Computed values

vdW-DF-cx gives Pb4SSe3 (Pmm2) (remark: doubtful) an electron band mass of 0.14 m_e.
DFT-PBE gives MoW3 (Fm-3m) (-2% biaxial strain in the (001) plane) (remark: doubtful: the k-mesh, or the interpolation on it, may be too coarse) an average DOS within approximately ±0.2 eV of the Fermi level of 0.509 states/eV per atom and an average Fermi velocity of 5.554 10⁵ m/s.
DFT-r2SCAN predicts that hafnium zirconium carbide (HfZrC$_2$) (R$\bar{3}$m) has a lowest zone-centre optic mode frequency (negative when imaginary) of 156.6 cm-1.
DFT-PBEsol predicts that tantalum niobium carbide (TaNbC) (P2/m) (biaxially strained by +0.5% in the (001) plane) has a unit-cell parameter a of 4.957 Å, a cell length b of 3.118 Å, a length of lattice vector c of 5.353 Å, a crystal density of 11.48 g cm⁻³, an average nearest-neighbor distance of 2.178 Å and a shortest C–neighbor distance in the first coordination shell of 2.176 Å.
DFT-r2SCAN gives Ba2InVO6 (P4/mmm) a ΔE$_f$ of -2.65 eV/atom.
DFT-PBEsol gives TiPtSi (F-43m) an ε$_s$ of 23.0.
r2SCAN+rVV10 predicts that W$_2$NCl$_8$ (P$\bar{1}$) (biaxially strained by +2% in the (001) plane) (remark: doubtful) has an average DOS within approximately ±0.4 eV of the Fermi level of 0.384 states/eV per atom.
revTPSS predicts that calcium tin antimonide (Ca$_2$SnSb) (Amm2) (+2.4% biaxial (010) strain at constant perpendicular cell length) has an average DOS within approximately ±0.2 eV of the Fermi level of 0.587 states/eV per atom and an average Fermi velocity of 4.898 10⁵ m/s.
DFT-PBEsol gives Cu$_2$O (cuprous oxide) (Pn$\bar{3}$m) (+4.5% uniaxial strain parallel to [110]) a total energy per atom referenced to zero strain of 0.900 meV/atom and a uniaxial stress (+ tensile, − compressive) of 0.518 GPa.
SevenNet-l3i5 (machine-learned potential) gives ZrGeSiS$_6$ (P2) (remark: without LO-TO splitting) an ω$_{max}$(Γ) of 498 cm-1.
RPBE predicts that Ga$_3$As$_2$Sb (P3m1) has a volume per atom of 27.3 Å³/atom.
DFT-PBEsol gives zirconium titanium nitride (ZrTiN$_2$) (P$\bar{3}$m1) a crystal density of 6.348 g cm⁻³, an average nearest-neighbor distance of 2.188 Å, a unit-cell parameter a of 3.050 Å, a length of lattice vector c of 5.426 Å and a Ti-site bond length averaged over the 6 nearest neighbours of 2.152 Å.
DFT (LDA) predicts that intermetallic NaZn$_2$ (P6/mmm) (under 16 GPa pressure) has an average DOS within approximately ±0.2 eV of the Fermi level of 0.251 states/eV per atom.
SevenNet-l3i5 (machine-learned potential) predicts that samarium platinum silicide (SmPtSi$_3$) (I4mm) (biaxially strained by -0.5% in the (001) plane) has a total energy per atom referenced to zero strain of 0.332 meV/atom and a mean in-plane stress σ$_∥$ (positive = tensile) of -0.590 GPa.
DFT-PBEsol gives cadmium zinc selenide (CdZnSe$_2$) (R3m) a calculated direct band gap of 0.617 eV. Experiment gives CdZnSe2 (alloy, F-43m) a band gap of 2.1 eV (experimental value quoted from Adachi's 2009 compilation).
DFT-PBE predicts that FeNiSi$_2$O$_6$ (R$\bar{3}$) (+2% biaxial (0001) strain at constant perpendicular cell length) has an average DOS within approximately ±0.2 eV of the Fermi level of 0.496 states/eV per atom, a spin polarization around the Fermi energy of -100 %, a largest atomic spin magnetic moment of 3.730 Bohr magnetons and a mean in-plane stress σ$_∥$ (positive = tensile) of 6.057 GPa.
PBE+D3(BJ) predicts that AgH$_4$SbO$_4$ (P2/m) has a ΔE$_f$ of -0.81 eV/atom.
DFT-PBEsol predicts that ScInN2 (Pmn21) (+0.8% uniaxial strain along [001]) has a hole eff. mass (directional harmonic avg.) of 1.077 m_e, a total energy per atom referenced to zero strain of 0.201 meV/atom and a uniaxial stress (+ tensile, − compressive) of 0.584 GPa.
DFT-PBE predicts that cubic perovskite lead zirconate has a VRH Poisson's ratio of 0.285, a longitudinal acoustic velocity (polycrystalline average) of 5.762 km/s, a S-wave velocity of the polycrystalline material of 3.159 km/s and an elastic Debye temperature θ$_D$ of 429.3 K.
DFT-PBEsol gives tetragonal strontium titanate a calculated band-gap energy of 1.92 eV. In experiments on SrTiO3 (I4/mcm), the band gap is 3.26 eV (perovskite, single crystal, 3 K, optical absorption).
DFT-r2SCAN predicts that LuScO3 (I4/mcm) has an electron band mass of 0.38 m_e.
SevenNet-l3i5 (machine-learned potential) predicts that titanium nickel gallium boride (Ti$_3$Ni$_3$Ga$_2$B) (Amm2) (remark: doubtful: it relaxed to a cell whose proportions differ from the given one's by over 8%) has a bulk modulus B$_0$ of 146 GPa.
PET-OMAD-S (machine-learned potential) predicts that intermetallic SrHfPt$_2$ (Amm2) has a ΔE$_f$ of -0.70 eV/atom.
DFT (LDA) gives intermetallic LaCu$_2$ (P6/mmm) a volume per atom of 19.2 Å³/atom. As measured, it has a volume of 20.76 Å³/atom (diffraction).